First-principles data

1. TiNiCu2 [P4/nmm]: EAM (force field) (remark: doubtful: it relaxed to a cell whose proportions differ from the given one's by over 8%; without LO-TO splitting) highest optical phonon frequency at Γ 262 1/cm
2. Ba2TlSbO6 [I4/m], at 12 GPa: LDA (remark: without LO-TO splitting) highest optical phonon frequency at Γ 793 1/cm
3. Cd6STe5 [No. 12]: MACE-MPA-0 (machine-learned potential) (remark: without LO-TO splitting) highest optical phonon frequency at Γ 147 1/cm
4. FeSi [Pm-3m], +1% biaxial strain in the (110) plane: PBEsol (remark: without LO-TO splitting) highest optical phonon frequency at Γ 339 1/cm [measured: unstrained FeSi (cubic B20, P213): highest zone-centre phonon = 436 cm⁻¹ (Raman scattering)]
5. Ta3TiRh4 [No. 139]: HSE06 (remark: without LO-TO splitting) highest optical phonon frequency at Γ 256 1/cm
6. NbP [Pnma], on the lattice of WP: PET-OMAD-S (machine-learned potential) (remark: without LO-TO splitting) highest optical phonon frequency at Γ 448 1/cm [measured: unstrained NbP (I41md): highest zone-centre phonon = 391 cm⁻¹ (single crystal, Raman at room temperature)]
7. chalcopyrite lithium selenoindate: r2SCAN (remark: without LO-TO splitting) highest optical phonon frequency at Γ 344 1/cm
8. Au2CdHfSe2Te2 [No. 42]: PBEsol (remark: without LO-TO splitting) highest optical phonon frequency at Γ 226 1/cm
9. In4AlPAs4 [Imm2], +3% uniaxial strain along [100]: r2SCAN (remark: without LO-TO splitting) highest optical phonon frequency at Γ 343 1/cm
10. CoIrGe2 [No. 31], -2% axial strain in the [010] direction: PET-MAD-S 1.6 (machine-learned potential) (remark: without LO-TO splitting) highest optical phonon frequency at Γ 292 1/cm
11. ZrTi3N2 [No. 74], pressurized to 4 GPa: PET-OMat-S (machine-learned potential) (remark: without LO-TO splitting) highest optical phonon frequency at Γ 621 1/cm
12. Cu7Si [No. 225], -0.5% axial strain in the [110] direction: r2SCAN (remark: without LO-TO splitting) highest optical phonon frequency at Γ 290 1/cm
13. WPt2Cu [No. 123], biaxially strained by -1.5% in the (100) plane: HSE06 (remark: without LO-TO splitting) highest optical phonon frequency at Γ 228 1/cm
14. SrCaAuSb [F-43m]: PBEsol (remark: without LO-TO splitting) highest optical phonon frequency at Γ 153 1/cm
15. tetradymite-type Bi2Se2Te, biaxially strained by +0.75% in the (0001) plane: GFN1-xTB (tight binding) (remark: without LO-TO splitting) highest optical phonon frequency at Γ 205 1/cm [measured: unstrained Bi2Se2Te (rhombohedral tetradymite-type, R-3m): highest zone-centre phonon = 159 cm⁻¹ (300 K, polarised micro-Raman)]
16. In3AlP2Sb2 [No. 156], constrained to the Ga3AlP2Sb2 lattice: MACE-MPA-0 (machine-learned potential) (remark: without LO-TO splitting) highest optical phonon frequency at Γ 447 1/cm
17. Cu7Ag [No. 225]: MACE-MPA-0 (machine-learned potential) (remark: without LO-TO splitting) highest optical phonon frequency at Γ 244 1/cm
18. MgTeSe4 [P2/c]: PET-OMat-S (machine-learned potential) (remark: without LO-TO splitting) highest optical phonon frequency at Γ 261 1/cm
19. Nb2MoCo [No. 123]: r2SCAN (remark: without LO-TO splitting) highest optical phonon frequency at Γ 254 1/cm
20. AgCuTl2S4 [No. 121], biaxially strained by +1.2% in the (001) plane: PET-MAD-S 1.6 (machine-learned potential) (remark: without LO-TO splitting) highest optical phonon frequency at Γ 292 1/cm
21. InGaTe3 [No. 36]: LDA (remark: without LO-TO splitting) highest optical phonon frequency at Γ 231 1/cm
22. TaAs [I41md], +1% uniaxial strain along [001]: AM05 (remark: without LO-TO splitting) highest optical phonon frequency at Γ 259 1/cm [measured: unstrained TaAs (non-centrosymmetric body-centred tetragonal, I41md): highest zone-centre phonon = 260.9 cm⁻¹ (single crystal, 300 K, polarized Raman scattering)]
23. InAlSb2 [No. 59]: MACE-MPA-0 (machine-learned potential) (remark: without LO-TO splitting) highest optical phonon frequency at Γ 193 1/cm
24. BaPt2Cd [No. 166]: HSE06 (remark: without LO-TO splitting) highest optical phonon frequency at Γ 183 1/cm
25. AgAuTe2 [No. 12]: HISS (remark: doubtful: it relaxed to a cell whose proportions differ from the given one's by over 8%; without LO-TO splitting) highest optical phonon frequency at Γ 185 1/cm
26. Cs2SrMg2S4 [No. 12], biaxially strained by -0.8% in the (001) plane: HSE06 (remark: without LO-TO splitting) highest optical phonon frequency at Γ 393 1/cm
27. CsAuSe3 [C2/c]: r2SCAN (remark: without LO-TO splitting) highest optical phonon frequency at Γ 237 1/cm [measured: highest zone-centre phonon = 243 cm⁻¹ (powder, far-IR absorption)]
28. MgHf3N4 [No. 221]: r2SCAN (remark: without LO-TO splitting) highest optical phonon frequency at Γ 551 1/cm
29. C54 titanium disilicide [No. 70], biaxially strained by -3.6% in the (001) plane: MACE-MPA-0 (machine-learned potential) (remark: without LO-TO splitting) highest optical phonon frequency at Γ 431 1/cm
30. Sn6SiO8 [F-43m], at 5 GPa: HSE06 (remark: without LO-TO splitting) highest optical phonon frequency at Γ 897 1/cm
31. Sr3Ca3CoCu2Al3 [No. 8], pressurized to 0.5 GPa: r2SCAN (remark: without LO-TO splitting) highest optical phonon frequency at Γ 303 1/cm
32. YTiN2 [R-3m], on the lattice of YHfN2: r2SCAN (remark: without LO-TO splitting) highest optical phonon frequency at Γ 520 1/cm